Simulation summary

GaBAsSb in R3m, +0.8% equibiaxial strain in (0001) | r2SCAN | strain energy: 1.668 meV/atom | average in-plane stress (σxx + σyy)/2 (tensile > 0): 1.598 GPa
ZrO2 in P42/nmc, +1% uniaxial strain along [110] | LDA (remark: doubtful) | harmonic average of the effective mass of holes over crystal directions: 1.520 mₑ
tetragonal PtS, [001] axis strained by -2.25%, remaining dimensions unchanged | revTPSS (remark: doubtful) | harmonic average of the effective mass of holes over crystal directions: 0.329 mₑ
wurtzite ZnSe | PBEsol | lattice constant a: 3.979 Å | lattice parameter c: 6.540 Å | mass density: 5.345 g/cm3 | average distance from each atom to its closest neighbor: 2.441 Å [experiment: a = 4.01, c = 6.54 Å (wurtzite), density = 5.26 g/cm³ (wurtzite, 300 K)]
NaNCSe in R3m | optB86b-vdW | computed band gap: 2.95 eV
SnSi5 in I-4m2, +3% equibiaxial strain in (001), other strain components zero | r2SCAN | average distance from each atom to its closest neighbor: 2.458 Å | shortest Si–neighbor distance in the first coordination shell: 2.430 Å | maximum distance from Si to its first-shell neighbors: 2.593 Å
In3Sn in I4/mmm | r2SCAN | volume per atom: 26.6 Å^3/atom
vacancy-ordered double perovskite Cs2TiCl6, +0.8% equibiaxial strain in (001) | r2SCAN | strain energy: 0.004 meV/atom | average in-plane stress (σxx + σyy)/2 (tensile > 0): 0.147 GPa
TiNbTaAl5 in P4/mmm | PBEsol | elastic tensor component C44: 98.20 GPa | Poisson's ratio (Voigt–Reuss–Hill average): 0.260
SrHgO2 in R-3m, -1.5% equibiaxial strain in (0001) | PBEsol | bulk modulus B: 68 GPa
Mo2RuCu in P4mm, at the lattice parameters of Ti2RuCu | PBEsol | ρλ perpendicular to the c-axis: 9.533 10⁻¹⁶ Ω m² | ρλ along the c-axis: 10.22 10⁻¹⁶ Ω m²
perovskite-type Sc3InB | rev-vdW-DF2 | electronic DOS in a window of about ±0.2 eV centered on the Fermi energy: 0.946 states/eV per atom
ordered TaAs0.75P0.25 in C2 | PBEsol | Voigt–Reuss–Hill shear modulus: 110.7 GPa | Young's modulus (Voigt–Reuss–Hill average): 280.0 GPa | highest Gamma-point phonon wavenumber of the calculated cell: 365.4 cm-1 | TaP–TaAs mixing energy (I41md endmembers as reference): 11.36 meV/atom | Poisson's ratio (Voigt–Reuss–Hill average): 0.265 | vL (polycrystal): 5.324 km/s
B3PAsSb in Imm2 | PET-OMAD-S (machine-learned potential) | frequency of the lowest Γ-point optical mode (negative values denote imaginary frequencies): 130.2 cm-1 | isotropic average of the lattice thermal conductivity tensor at room temperature: 153.6 W/m-K | mean κ_lat of the monoisotopic crystal at room temperature: 174.6 W/m-K
Ti2TaNbC4 in P4/mmm, on the lattice of Hf2TaNbC4 | PBE | computed band gap: 0.00 eV
zinc-blende InP, -0.5% equibiaxial strain in (001) | PBE0@PBE | computed smallest valence-to-conduction band gap at the same k-point: 1.988 eV [experiment: unstrained InP (zincblende, F-43m): band gap = 1.34 eV (300 K, direct)]
rock-salt MgSe in Fm-3m | PBE | volume per atom: 20.9 Å^3/atom
MgBe2N2 in P-3m1, under uniaxial strain of -0.5% in the [0001] direction | PBE0 | computed band gap: 6.16 eV
zinc-blende AlP in F-43m, under uniaxial strain of -1% in the [111] direction | B3LYP | computed band gap: 2.89 eV [experiment: unstrained AlP (zincblende, F-43m): band gap = 2.45 eV (298 K, indirect)]
Sc2GaN3 in I4/mmm | PBEsol on HSE06 bands + SOC | mean mobility of electrons over crystal directions at room temperature: 235.0 cm2/V·s | 300 K electron mobility parallel to the basal plane: 342.4 cm2/V·s | electron mobility parallel to c at room temperature: 20.01 cm2/V·s | μh along c at room temperature: 96.09 cm2/V·s
ZnGa2 in Fm-3m | r2SCAN | computed band gap: 0.00 eV
Nb3Rh in Pm-3n | rVV10 (remark: doubtful) | electronic DOS in a window of about ±0.2 eV centered on the Fermi energy: 0.770 states/eV per atom
ordered Sc0.5Al0.5N in P4/nmm, +2.4% equibiaxial strain in (001), other strain components zero | PBE | computed smallest valence-to-conduction band gap at the same k-point: 0.323 eV
fluorite-type LaH2, +2% equibiaxial strain in (001) | PBEsol | ρ(300 K): 16.9 μΩ·cm [experiment: unstrained LaH2 (Fm-3m): resistivity = 30 μΩ cm (295 K)]
beta-Li3Sb, under 4.5 GPa pressure | PBE | computed smallest valence-to-conduction band gap at the same k-point: 2.899 eV [experiment: Li3Sb (Fm-3m): smallest direct gap = 3.1 eV (film, optical)]
CaCN2 in R-3m, +0.8% equibiaxial strain in (0001) | GLLB-SC | CBM effective mass: 0.62 mₑ
antifluorite Na2Se in Fm-3m, at 0.5 GPa | PBE | CBM effective mass: 0.24 mₑ
Ni3O in P6322 | LDA | electronic DOS in a window of about ±0.2 eV centered on the Fermi energy: 1.483 states/eV per atom | near-EF spin polarization: 2.66 % | max. atomic spin moment ms: 0.104 μ_B
2H-SnS2, +1% equibiaxial strain in (0001) | PBE+D3(BJ) | lattice constant a: 3.710 Å | lattice parameter c: 5.737 Å | mass density: 4.441 g/cm3 | average distance from each atom to its closest neighbor: 2.596 Å | shortest S–neighbor distance in the first coordination shell: 2.596 Å | maximum distance from S to its first-shell neighbors: 2.596 Å [experiment: unstrained SnS2 (CdI2 type, P-3m1): a = 3.63 Å; unstrained SnS2 (hexagonal, P-3m1): density = 4.5 g/cm³]
rock-salt ZnO, under 12 GPa pressure | HSE06@PBE | computed band gap: 3.08 eV [experiment: ZnO (wurtzite, P63mc) at ambient pressure: band gap = 3.2 eV]
HAlO2 in Pmn21, +1.5% biaxial strain in the (001) plane | PBE | computed band gap: 5.37 eV
HfRh3 in Pm-3m, -2.4% biaxial strain in the (001) plane | MACE-MPA-0 (machine-learned potential) | strain energy: 16.08 meV/atom | average in-plane stress (σxx + σyy)/2 (tensile > 0): -7.296 GPa